DFT (r2SCAN) predicts that Si2GeO6 (C222) (+2% uniaxial strain along [100]) has a computed E_gap of 5.28 eV.

DFT (r2SCAN) gives VPt3 (Pm-3m) (-1.5% biaxial strain in the (111) plane, other dimensions held) a computed E_gap of 0.00 eV.

HSE06@PBE gives ordered GeS0.25Se0.75 (Pm) (-2.4% biaxial strain in the (001) plane) a computed E_gap of 0.73 eV. Experiment gives GeS0.25Se0.75 (alloy, Pnma) a band gap of 1.27 eV (nanostructure, diffuse reflectance).

RPBE gives NiPtTe2 (P-3m1) a computed E_gap of 0.00 eV.

GFN1-xTB (tight binding) gives Si5C (P3m1) a computed E_gap of 0.00 eV.

DFT (PBE) predicts that zinc-blende CdS (F-43m) (+0.75% biaxial strain in the (110) plane) has a computed E_gap of 1.07 eV. Measurements on unstrained CdS (sphalerite, F-43m) find a band gap of 2.42 eV (298 K).

PW91 gives ordered Si0.5Ge0.5 (Pm) a computed E_gap of 0.32 eV. As measured, Si0.5Ge0.5 (alloy, amorphous) has an optical gap of 1.45 eV (film, hydrogenated a-Si,Ge:H, about 50 at.% Ge, glow discharge, Tauc plot).

revPBE+D3(BJ) gives SD-Li2PNO2 (+3% biaxial strain in the (010) plane) a computed E_gap of 5.72 eV.

PBE0@PBE predicts that W3MoS5Se3 (Pm) (at 4 GPa) has a computed E_gap of 1.79 eV.

DFT (PBE) predicts that CuSbOS (R3m) has a computed E_gap of 0.65 eV.

DFT (PBEsol) gives CdMnTe2 (Cm) (+1.5% uniaxial strain along [100]) a computed E_gap of 0.90 eV. When unstrained CdMnTe2 (alloy, F-43m) is measured, the band gap is 2.2 eV (293 K, optical absorption edge).

DFT (PBEsol) predicts that Pd6Ge2Si (P-6) (+2.25% shear strain between [0001] and [11-20]) has a computed E_gap of 0.00 eV.